Simulation summary

Q: What does r2SCAN+rVV10 give for the (100) surface of CuHg2BS4 (I-4) (10.9 Å film)?
A: The calculated minimum vertical band gap is 0.916 eV.

Task: estimate the DFT (PBEsol) result for orthorhombic ZnGaNO (Pmc21, #26).
Answer: calculated minimum vertical band gap 1.181 eV

Q: What does HSE12+SOC give for monoclinic In3Al2NP4 (Cm, #8)?
A: The calculated minimum vertical band gap is 1.536 eV and the hole eff. mass (directional harmonic avg.) is 0.284 m₀.

Task: estimate the DFT-LDA result for orthorhombic Cu2ZnGeS2Se2 (Pmn21, #31).
Answer: calculated minimum vertical band gap 0.229 eV
As measured, Cu2ZnGeS2Se2 (alloy, I-4) has a band gap of 1.69 eV (film, external quantum efficiency edge).

Task: estimate the HSEsol result for a (010) slab of monoclinic NaAlSe2 (C2/c, #15) (film thickness 4.4 Å).
Answer: calculated minimum vertical band gap 4.072 eV

Task: estimate the HSEsol result for a slab cut parallel to the (100) plane of Ca4GeS5 (about 9 Å thick, orientation given in the ordered crystal's axes, with cadmium in place of the outermost calcium).
Answer: calculated minimum vertical band gap 2.636 eV

Q: What does TASK give for a two-dimensional (2D) nanosheet of monoclinic Bi2Sb2S3Te3 (Pm, #6) (number of layers: 1)?
A: The calculated minimum vertical band gap is 1.616 eV.

Q: What does HISS give for the (010) surface of CuCd2InSe4 (Cm) (10.5 Å film)?
A: The calculated minimum vertical band gap is 1.788 eV.
Experiment gives bulk CuCd2InSe4 (alloy, F-43m) a band gap of 1.05 eV.